DFT results

* Sr2CaS3 (P-3m1): r2SCAN meta-GGA volume 26.1 Å3/atom
* Ag (Fm-3m, #225): r2SCAN meta-GGA volume 17.3 Å3/atom; vs expt.: volume 17.05 Å³/atom (293 K, diffraction)
* Ta2Fe2MoNi (C2/m, #12): r2SCAN meta-GGA volume 13.9 Å3/atom
* BaIn2Ga2 (I4/mmm, #139), +3.6% biaxial strain in the (110) plane: OFR2 volume 26.3 Å3/atom